Computed values

formula; space group; system; experiment; theory; remark; result
ZrNbW2N4; Pmm2; -1.5% biaxial (001) strain at constant perpendicular cell length; -; PBEsol; -; "D(E) averaged from about 0.2 eV below to about 0.2 eV above E_F 0.241 states/eV per atom; strain energy per atom 12.86 meV atom⁻¹; ⟨σ_∥⟩ (tension positive) -13.30 GPa"
PdTa2S5Se; -; freestanding sheet; -; RPBE; -; D(E) averaged from about 0.2 eV below to about 0.2 eV above E_F 0.147 states/eV per atom
InLiO; P4/mmm; -; -; PBEsol; doubtful; D(E) averaged from about 0.2 eV below to about 0.2 eV above E_F 0.151 states/eV per atom
BaSrRuO4; I4mm; (001) in-plane biaxial strain of -1%; -; PBE; -; "D(E) averaged from about 0.2 eV below to about 0.2 eV above E_F 0.531 states/eV per atom; strain energy per atom 2.497 meV atom⁻¹; ⟨σ_∥⟩ (tension positive) -2.962 GPa"
PdTe2; P-3m1; -3% biaxial (0001) strain at constant perpendicular cell length; -; r²SCAN; -; "D(E) averaged from about 0.2 eV below to about 0.2 eV above E_F 0.468 states/eV per atom; strain energy per atom 24.70 meV atom⁻¹; ⟨σ_∥⟩ (tension positive) -5.541 GPa"
In2NAs; P-4m2; -; -; LDA; -; "D(E) averaged from about 0.2 eV below to about 0.2 eV above E_F 0.158 states/eV per atom; mean Fermi speed 2.934 10⁵ m/s"
FeAs; Fm-3m; -; FeAs (MnP type, Pnma): ordered moment = 0.5 μB (for Fe, double-helical spin order); PBEsol; not the ground state; "D(E) averaged from about 0.2 eV below to about 0.2 eV above E_F 1.526 states/eV per atom; mean Fermi speed 2.840 10⁵ m/s; spin polarisation in the vicinity of the Fermi level -63.17 %; maximum site-projected spin moment 2.095 Bohr magnetons; relative total energy (P63/mmc phase taken as zero) 410.4 meV atom⁻¹"
CdSb; P4/mmm; -; -; rVV10; -; D(E) averaged from about 0.2 eV below to about 0.2 eV above E_F 0.468 states/eV per atom
1T-VSe2; P-3m1; on the lattice of PtSe2; -; r2SCAN+rVV10; doubtful: it relaxed to a cell whose proportions differ from the given one's by over 8%; "D(E) averaged from about 0.2 eV below to about 0.2 eV above E_F 0.837 states/eV per atom; mean Fermi speed 2.523 10⁵ m/s; spin polarisation in the vicinity of the Fermi level 80.13 %; maximum site-projected spin moment 1.523 Bohr magnetons"
AgCuCoGe; F-43m; at 10 GPa; -; PBE; -; "D(E) averaged from about 0.2 eV below to about 0.2 eV above E_F 0.657 states/eV per atom; mean Fermi speed 4.613 10⁵ m/s"
TiAl2; Cmmm; ε_[001] = +1.5%, uniaxial; -; PBE; -; "D(E) averaged from about 0.2 eV below to about 0.2 eV above E_F 0.440 states/eV per atom; strain energy per atom 1.684 meV atom⁻¹; uniaxial stress (tension positive) 2.263 GPa"
TaTiC2; P4/mmm; -; -; PBEsol; -; "D(E) averaged from about 0.2 eV below to about 0.2 eV above E_F 0.294 states/eV per atom; mean Fermi speed 6.998 10⁵ m/s"
IrNiCu2; Cm; -; -; r²SCAN; -; "D(E) averaged from about 0.2 eV below to about 0.2 eV above E_F 1.010 states/eV per atom; mean Fermi speed 2.508 10⁵ m/s"
MoReSe4; -; freestanding sheet; -; PBE; -; D(E) averaged from about 0.2 eV below to about 0.2 eV above E_F 0.471 states/eV per atom
osbornite (TiN); -; -; -; r²SCAN; -; "D(E) averaged from about 0.2 eV below to about 0.2 eV above E_F 0.414 states/eV per atom; mean Fermi speed 7.203 10⁵ m/s"
WP2; C2/m; +2.4% uniaxial strain along [001]; -; r²SCAN; -; "D(E) averaged from about 0.2 eV below to about 0.2 eV above E_F 0.235 states/eV per atom; strain energy per atom 8.165 meV atom⁻¹; uniaxial stress (tension positive) 7.544 GPa"
Ta3Al5; Pmmm; -; -; r²SCAN; -; D(E) averaged from about 0.2 eV below to about 0.2 eV above E_F 0.446 states/eV per atom
V2O5; I4/mmm; using the Ta2O5 cell parameters; -; PBEsol; -; D(E) averaged from about 0.2 eV below to about 0.2 eV above E_F 0.403 states/eV per atom
fcc Pt; -; -; shear modulus = 64 GPa (fcc), Young's modulus = 170 GPa (polycrystal, wire), C11 = 347 GPa (fcc), C12 = 250 GPa (single crystal); PBEsol; -; "D(E) averaged from about 0.2 eV below to about 0.2 eV above E_F 1.798 states/eV per atom; mean Fermi speed 4.247 10⁵ m/s; G_VRH 65.59 GPa; VRH-averaged elastic modulus E 182.7 GPa; C11 351.1 GPa; C12 251.4 GPa"
Hf2WN3; Immm; at 12 GPa; -; revPBE; -; D(E) averaged from about 0.2 eV below to about 0.2 eV above E_F 0.344 states/eV per atom
Ta2NbN3; P-6; (10-10) in-plane biaxial strain of -1%; -; PBEsol; doubtful; D(E) averaged from about 0.2 eV below to about 0.2 eV above E_F 0.105 states/eV per atom
D019 Fe3Sn; -; ferromagnetic order; Fe3Sn (P63/mmc): ordered moment = 2.2 μB (for Fe, saturation magnetisation); PBEsol; -; "D(E) averaged from about 0.2 eV below to about 0.2 eV above E_F 0.658 states/eV per atom; spin polarisation in the vicinity of the Fermi level -1.19 %; maximum site-projected spin moment 2.291 Bohr magnetons"
CaV2As2; P-3m1; -0.75% biaxial strain in the (0001) plane; -; LDA; -; "D(E) averaged from about 0.2 eV below to about 0.2 eV above E_F 0.444 states/eV per atom; strain energy per atom 1.306 meV atom⁻¹; ⟨σ_∥⟩ (tension positive) -1.594 GPa"
In2S; Pn-3m; -; -; rSCAN; doubtful; D(E) averaged from about 0.2 eV below to about 0.2 eV above E_F 0.567 states/eV per atom